First-principles data

At the PBEsol level, GdMgAsO [P4/nmm] shows a largest spin moment on one atom of 6.771 μB.
At the r²SCAN level, barium indium vanadium fluoride (BaInVF6) [#149] shows a volume of 19.1 Å³/atom.
At the HSE06 level, SrI2 (strontium diiodide) [#194] shows a volume of 39.1 Å³/atom. Measurements on SrI2 (Pbca) find a volume of 41.18 Å³/atom (diffraction).
According to r²SCAN, titanium telluride (Ti3Te4) [#12] (on the lattice of Ga3Te4) has a computed band gap of 0.00 eV.